Computed values

1. trigonal In5N6Y (P31m, No. 157): PBEsol V/N 15.9 Å³/atom
2. B1 silver bromide, under 1 GPa: PBEsol+D3 V/N 21.8 Å³/atom; vs experiment: AgBr (Fm-3m) at ambient pressure: volume = 24.04 Å³/atom (diffraction)